DFT results

Crystal	Space group	Case	Theory	Remark	Result	experiment
Ir3Si	I4/mcm	Bi substitutional on Si, Bi doping level: 25%	DFT (PBEsol)	doubtful: the average over energy may be far from the value at the Fermi level itself, and can even change the other way	near-Fermi-level density of states (DOS, window half-width ≈ 0.4 eV) 0.569 states/eV per atom	-
Y2RuCo	-	(110) film, thickness ≈ 7 Å	DFT (r2SCAN)	-	near-Fermi-level density of states (DOS, window half-width ≈ 0.2 eV) 0.735 states/eV per atom; spin polarization P close to the Fermi level -34.02 %; highest spin moment of any atom 1.587 μB	-
BaReF6(11-20) surface	R-3m	d_slab = 11.2 Å	r²SCAN+rVV10	-	calculated energy band gap 2.18 eV	-
Y6Ge2As3Se	P-1	-	hybrid DFT (HSE06)	-	near-Fermi-level density of states (DOS, window half-width ≈ 0.4 eV) 0.267 states/eV per atom	-
Hf2S3Se	P-3m1	sheet, 1 layer thick	vdW-DF3-opt2	-	IP 6.29 eV	-
Ge3Si8C	Cm	neutral Ge vacancy (next to 2 Ge and 2 Si), calculated in a cell of 36 atoms	GFN1-xTB (tight binding)	-	near-Fermi-level density of states (DOS, window half-width ≈ 0.4 eV) 0.240 states/eV per atom	-
Nb2Mn3Ge	R-3m	-	DFT (r2SCAN)	-	cell parameter a 4.935 Å; c-axis lattice parameter 12.09 Å	-
AuGaS2(11-20) surface	R-3m	d_slab = 5.4 Å	DFT (PBEsol)	doubtful: the cell's symmetry or starting geometry may have kept it from a lower structure	surface energy σ 0.45 J m-2	-
Sc8As3Te3Se	R-3m	neutral H at an interstitial site, supercell size: 30 atoms, reference: pure elements	r²SCAN+D3(BJ)+SOC	doubtful: it includes the strain energy of another functional's geometry	formation energy -0.68 eV	-
MoP2	Cmc21	-	hybrid DFT (HSE06)	-	calculated energy band gap 0.00 eV	band gap 0 eV (orthorhombic Cmc21, metallic, no gap)
CuBSSe	I212121	neutral Cu vacancy, supercell size: 32 atoms, reference: pure elements	DFT-LDA	doubtful: it includes the strain energy of another functional's geometry	formation energy 0.63 eV	-
Ba2SrCaSe4	P2/m	As substituting for Se (next to 3 Ba, 2 Ca and 1 Sr), 1 in 24	hybrid DFT (HSE06)	-	cell parameter a 7.826 Å; b 4.514 Å; c-axis lattice parameter 7.796 Å; average distance from the dopant site to its 6 nearest neighbors 3.226 Å; atomic volume change ΔΩ/Ω0 0.230 %	-